Computed values

Q: What does r2SCAN+rVV10 give for Pr5NiSb2 in No. 55?
A: The volume is 29.7 Å³ per atom.

Q: What does r2SCAN+U+rVV10 give for LiCuMnCl4 in Imma?
A: The volume is 19.5 Å³ per atom.

Task: estimate the DFT-r2SCAN result for V2WO8 in No. 8.
Answer: volume 13.0 Å³ per atom

Q: What does DFT-HSE06 give for pyrite-type CdS2 in Pa-3?
A: The volume is 21.4 Å³ per atom.

Q: What does r2SCAN+U give for Ba15Cu8ScO24 in No. 1?
A: The volume is 17.0 Å³ per atom.

Q: What does DFT-HSE06 give for CoAs2O6 in No. 162?
A: The volume is 9.9 Å³ per atom.

Task: estimate the DFT-r2SCAN result for Cu3TaTe2S2 in Cmm2.
Answer: volume 23.5 Å³ per atom

Task: estimate the DFT-r2SCAN result for ZrTaC in No. 62.
Answer: volume 15.3 Å³ per atom

Q: What does DFT-r2SCAN give for Ga2GeSe in No. 122?
A: The volume is 23.8 Å³ per atom.

Task: estimate the DFT-r2SCAN result for CaYMg6 in P4/mmm.
Answer: volume 25.1 Å³ per atom

Q: What does r2SCAN+rVV10 give for Ca(OH)2 in P-3m1?
A: The volume is 10.5 Å³ per atom.
As measured, it has a volume of 10.96 Å³/atom (diffraction).

Q: What does r2SCAN0 give for Zn8GaTi7F48 in No. 148?
A: The volume is 12.9 Å³ per atom.